First-principles data

According to HISS, Cr<sub>7</sub>Ge in No. 200 has an electronic density of states near the Fermi level (within about 0.2 eV) of 0.460 states/eV per atom.
According to r²SCAN, GeSi<sub>8</sub>C in No. 160 (constrained to the SnSi<sub>8</sub>C lattice) (remark: doubtful) has an electronic density of states near the Fermi level (within about 0.2 eV) of 0.043 states/eV per atom.
According to vdW-DF-cx, Ni<sub>5</sub>CuGa<sub>4</sub> in No. 123 has an electronic density of states near the Fermi level (within about 0.2 eV) of 0.477 states/eV per atom.
According to vdW-DF2, SrAgAl<sub>3</sub>Ga<sub>3</sub> in No. 99 ((100) biaxial strain, ε = -1%) (remark: doubtful) has an electronic density of states near the Fermi level (within about 0.2 eV) of 0.249 states/eV per atom.
According to GGA-PBEsol, TaW<sub>4</sub>Cr<sub>4</sub> in No. 139 (3 GPa) has an electronic density of states near the Fermi level (within about 0.2 eV) of 0.553 states/eV per atom.
According to vdW-DF2, Mg<sub>2</sub>NiGaO<sub>6</sub> in No. 146 ((0001) biaxial strain, ε = -0.5%) has an electronic density of states near the Fermi level (within about 0.2 eV) of 0.564 states/eV per atom, a spin polarization ratio near the Fermi energy of -77.80 % and a highest spin moment of any atom of 0.196 μB.
At the r²SCAN level, CaMn<sub>2</sub>Sb<sub>2</sub> in No. 164 (remark: not the ground state) shows an electronic density of states near the Fermi level (within about 0.2 eV) of 0.679 states/eV per atom, a spin polarization ratio near the Fermi energy of -30.42 % and a highest spin moment of any atom of 3.970 μB. Experimentally, CaMn2Sb2 (P-3m1) has an ordered moment of 3.46 μB (for Mn, neutron diffraction).
At the GGA-PBEsol level, Co<sub>2</sub>BiSbO<sub>6</sub> in No. 148 (ferromagnetic configuration) shows an electronic density of states near the Fermi level (within about 0.2 eV) of 0.762 states/eV per atom, a spin polarization ratio near the Fermi energy of -99.98 % and a highest spin moment of any atom of 2.519 μB.